HfTiSi in I4/mmm by HSE (remark: doubtful: it includes the strain energy of another functional's geometry) -> energy relative to the P-62m structure 61.81 meV/atom
ordered Mg0.5Zn0.5Se in #160, -3.6% (0001) biaxial strain by evGW0@r2SCAN -> calculated smallest direct gap 3.396 eV
Hf2ZrCuN in #123, with the lattice vectors of Hf2ZrAgN by HISS -> calculated band gap 0.00 eV
Mg2ScSn in #123, at 6 gigapascals by r²SCAN -> density of states within about 0.2 eV of the Fermi level 0.333 states/eV per atom, mean Fermi velocity 6.934 10⁵ m/s
Zn3SSe2 in #44 by GGA-PBEsol -> volume 21.3 Å³ per atom
WC-type ZrS in P-6m2, +2% biaxial strain in the (10-10) plane, other dimensions held by rMS-RPBEl -> density of states within about 0.2 eV of the Fermi level 0.083 states/eV per atom, energy relative to the unstrained cell 14.06 meV/atom, mean in-plane stress, positive in tension 6.238 GPa
Cd2Zn2S3Se in #35, uniaxially strained by +3.6% along [010], zero transverse strain by GGA-PBEsol -> energy relative to the unstrained cell 9.105 meV/atom, uniaxial stress, positive in tension 3.507 GPa
La2SeF2Cl2 in #166, uniaxial strain ε = +1.2% along [1-100] by rVV10 -> lowest optical phonon at the zone centre (negative if imaginary) 54.20 cm⁻¹
Mg2Pt in #15 by DFT-LDA -> formation energy -0.63 eV per atom [experiment: Mg2Pt (I4/mcm): formation enthalpy = -196 kJ/mol (at 298 K, by solution calorimetry)]
CaMg7O8 in P3m1 by DFT-LDA -> mean electronic relative permittivity 3.076, long-wavelength refractive index (mean over directions) 1.754, birefringence (extraordinary less ordinary index) 0.022
NaAlSe2 in R-3m by PBEsol+D3 -> elastic Debye temperature 358.6 K
GaAl2B2N5 in #44 by GGA-PBEsol -> formation energy -1.04 eV per atom